SbFeO3 (R3c) by r²SCAN -> largest local magnetic moment (spin contribution) 3.945 Bohr magnetons
theophrastite (H2NiO2), biaxially strained by +0.75% in the (0001) plane by GGA-PBEsol -> largest local magnetic moment (spin contribution) 1.590 Bohr magnetons [measured: unstrained H2NiO2 (beta, brucite type, P-3m1): ordered moment = 2 μB (powder, for Ni, neutron diffraction)]
L10 NiCu (P4/mmm), neutral Ni-on-Cu antisite, 32-atom cell by GGA-PBEsol -> largest local magnetic moment (spin contribution) 0.418 Bohr magnetons
CoSi2, film with its surfaces parallel to the (110) planes, ~10 Å thick, outermost Co replaced by Ni by GGA-PBEsol (remark: doubtful) -> largest local magnetic moment (spin contribution) 0.222 Bohr magnetons
AgP2VSe6 (C2), freestanding sheet, 1-layer-thick film by rev-vdW-DF2 -> largest local magnetic moment (spin contribution) 1.874 Bohr magnetons
NiIBr (R3m), freestanding sheet, 2-layer slab by rev-vdW-DF2 -> largest local magnetic moment (spin contribution) 1.263 Bohr magnetons
Cd2Mn3Te5 (R3m), (11-20) surface, 6.8 Å film by GGA-PBE (remark: not the ground state) -> largest local magnetic moment (spin contribution) 4.554 Bohr magnetons
MgHfTa2O8 (C2), neutral Mg on the Ta site (site 1 of 2), 24 atoms/cell by GGA-PBE (remark: doubtful) -> largest local magnetic moment (spin contribution) 0.623 Bohr magnetons
NiSi2, (111) film, about 12 Å thick, with Ti for the outermost Si by GGA-PBE -> largest local magnetic moment (spin contribution) 0.116 Bohr magnetons
Re2CrMoO12, freestanding sheet by GGA-PBE (remark: doubtful) -> largest local magnetic moment (spin contribution) 0.858 Bohr magnetons
PbCdSSe (P3m1), Bi replacing Cd, 1-in-9 replacement by r2SCANh -> largest local magnetic moment (spin contribution) 0.203 Bohr magnetons
L12 Pt3Fe (Pm-3m) by BLYP -> largest local magnetic moment (spin contribution) 3.077 Bohr magnetons [measured: ordered moment = 3.3 μB (for Fe)]
Sr6In12PbAs11 (P31m) by r²SCAN (remark: doubtful: the moment doesn't fit the electron count, so bands are partly filled on this k-mesh) -> largest local magnetic moment (spin contribution) 0.086 Bohr magnetons
In3GaO6 (R3), Zn substituting for In (site 1 of 3), 1 in 12 by GGA-PBEsol -> largest local magnetic moment (spin contribution) 0.099 Bohr magnetons
VW2NbS8 (Pmm2), As substituting for S (next to 2 Nb and 1 W), 12.5% As by optB88-vdW (remark: doubtful) -> largest local magnetic moment (spin contribution) 0.000 Bohr magnetons
GdPd3 (Pm-3m), (111) surface plane, thickness t = 9.4 Å by GGA-PBE -> largest local magnetic moment (spin contribution) 7.133 Bohr magnetons
EuY2Se4 (I-42d) by GGA-PBE -> largest local magnetic moment (spin contribution) 6.750 Bohr magnetons
zinc-blende ScN, neutral missing Sc atom, 32 atoms/cell by GGA-PBE -> largest local magnetic moment (spin contribution) 0.384 Bohr magnetons
CrPS4 (C2/m) by r2SCAN+rVV10 -> largest local magnetic moment (spin contribution) 2.719 Bohr magnetons [measured: ordered moment = 2.8 μB (for Cr, give or take 0.1, at 3 K, by neutron diffraction, on a powder)]
HfO2, film with its surfaces parallel to the (001) planes, ~8 Å thick, outermost Hf replaced by V by GGA-PBE -> largest local magnetic moment (spin contribution) 0.920 Bohr magnetons
CuAl2O4 (Fd-3m) by optB86b-vdW -> largest local magnetic moment (spin contribution) 0.635 Bohr magnetons
GeSi5N8 (Pm), neutral missing Si atom (site 2 of 5), 28 atoms/cell by r²SCAN -> largest local magnetic moment (spin contribution) 0.743 Bohr magnetons
CoCrS2Br2 (Pmm2) by rev-vdW-DF2 -> largest local magnetic moment (spin contribution) 2.763 Bohr magnetons
LuScTa2O8 (P2), Mo replacing Ta (site 1 of 2), 1-in-4 replacement by GGA-PBE (remark: doubtful) -> largest local magnetic moment (spin contribution) 0.436 Bohr magnetons